Computed values

[r2SCAN meta-GGA] Sr₂VAs₂O₉ (Cc): magnetic moment per atom = 0.07 μB per atom
[PET-OMAD-S (machine-learned potential)] Mg₂CdPI₂Cl (P4/mmm), uniaxially strained by -1% along [001]: strain energy = 0.713 meV per atom, axial stress under uniaxial loading (tensile positive) = -0.917 GPa
[DFT (PBEsol)] GaAlAs₂ (P3m1), (0001) biaxial strain, ε = -2%: volume = 22.3 Å³/atom
[CHGNet 0.3.0 (machine-learned potential)] HfVO₄ (P4̄m2): lowest optical phonon frequency at Γ (imaginary shown as negative) = -164.3 cm⁻¹
[DFT (PBEsol)] SnSi₅ (P3m1), using the GeSi₅ cell parameters: density of states within about 0.2 eV of the Fermi energy = 0.116 states/eV per atom, G_VRH = 41.74 GPa, Young's modulus (Voigt–Reuss–Hill average) = 111.1 GPa, single-crystal elastic constant C11 = 164.6 GPa, single-crystal elastic constant C12 = 90.91 GPa, single-crystal elastic constant C13 = 69.40 GPa
[rev-vdW-DF2] fluorite-type purple plague: volume = 18.4 Å³/atom; vs observed: volume 18.00 Å³/atom (diffraction)
[revTPSS] TbN (Fm-3m), +1.6% uniaxial strain along [111]: magnetic moment per atom = 3.04 μB per atom; vs observed: unstrained TbN (Fm-3m): saturation moment per atom 3.15 μB (0 K)
[DFT-LDA] InGaSe₂, nanosheet, +3.2% uniaxial strain along the shortest lattice vector, other dimensions fixed (remark: doubtful): EA = 4.53 eV